Simulation summary

Calculations on CsRbK2ZnAs2 (R3m, rhombohedral) with DFT-r2SCAN yield a mass per unit volume of 3.013 g/cm³, a mean distance to the closest neighbouring atom of 3.013 Å, a lattice constant a of 5.849 Å, a lattice constant c of 28.56 Å and a mean bond length between the Zn site and its 2 nearest neighbours of 2.285 Å.

With r2SCAN+SOC, we obtain for Zr8Pd (I4/mmm) a N(E) within ~0.2 eV of EF of 1.381 states/eV per atom.

Calculations on MgHgO2 (R-3m) with DFT-PBEsol yield a B0 of 103 GPa.

With DFT (LDA), we obtain for Ti3ZnC (Pm-3m, cubic) a N(E) within ~0.2 eV of EF of 0.641 states/eV per atom.

With DFT-HSE06, we obtain for Ba3OSe2 (P-3m1, trigonal) (same cell size and shape as Ba3OS2) a calculated band gap of 2.6 eV.

Calculations on ordered LaAs0.5Sb0.5 (P4/mmm, tetragonal) with DFT-PBEsol yield a min. optical phonon freq. at Γ (imag. as negative) of 65.17 cm⁻¹.

With PET-OMAD-S (machine-learned potential), we obtain for Zr3BC3 (P4/mmm) an elastic stiffness coefficient c44 of 71.67 GPa, a νH of 0.242, a polycrystalline longitudinal sound velocity of 7.457 km s⁻¹, a polycrystalline shear wave velocity of 4.348 km s⁻¹ and a Debye characteristic temperature from elastic data of 626.8 K.

Calculations on Zr3PtCu2Al3 (P-62m, hexagonal) with DFT-PBEsol yield a min. optical phonon freq. at Γ (imag. as negative) of 119.8 cm⁻¹, a phonon contribution to the basal-plane electrical resistivity at room temperature of 66.43 μΩ-cm, a ρph(300 K) along c of 40.77 μΩ-cm, an electron-phonon coupling parameter of 0.262 and an average distance an electron travels between collisions at room temperature of 5.180 nm.

Calculations on MgZrRu4 (F-43m, cubic) with DFT-PBEsol yield a N(E) within ~0.2 eV of EF of 1.147 states/eV per atom, a G_VRH of 49.57 GPa, an aggregate Young's modulus Y (VRH) of 138.1 GPa, an elastic stiffness coefficient c11 of 249.5 GPa, an elastic stiffness coefficient c12 of 197.5 GPa and an elastic stiffness coefficient c44 of 76.23 GPa.

Calculations on Bi2OS2 (Ibam) (+1.5% shear strain between [100] and [001]) with mTASK yield a calculated band gap of 2.4 eV. Measurements on unstrained Bi2OS2 (tetragonal layered, CeOBiS2 type, P4/nmm) find a band gap of 0.99 eV (powder, diffuse reflectance).

With DFT-r2SCAN, we obtain for Y5In (P4/mmm, tetragonal) (remark: without LO-TO splitting) a top zone-centre optical mode of 145 cm⁻¹.

Calculations on RbMgP (P4/nmm, tetragonal) with DFT-PBEsol yield a mean long-wavelength refractive index of 2.506.